DFT results

RuTaNbC (P-6m2, #187) by PET-OMAD-S (machine-learned potential) -> bulk modulus 249 GPa
HP-Bi2O3 by OFR2 -> volume 15.5 Å³ per atom [expt.: Bi2O3 (P-421c): volume = 16.91 Å³/atom (diffraction)]